Calculated properties

revTPSS run on MoTe2 in P-6m2, No. 187, sheet, 2L finished: calculated band gap = 1.09 eV; vs measured: MoTe2 (1H hexagonal monolayer, P63/mmc): band gap = 1.9 eV (monolayer, film, 9 K, scanning tunneling spectroscopy)
HISS run on PtNiO3 (11-20) in R-3, No. 148, t_film = 10.3 Å (remark: not the ground state) finished: calculated band gap = 1.50 eV
r2SCAN+rVV10 run on Y4Ge2N (001) in I4/mmm, No. 139, t_film = 22.6 Å finished: calculated band gap = 0.00 eV
DFT-LDA run on Hg2Mg2STe3 in Pm, No. 6 finished: calculated band gap = 0.27 eV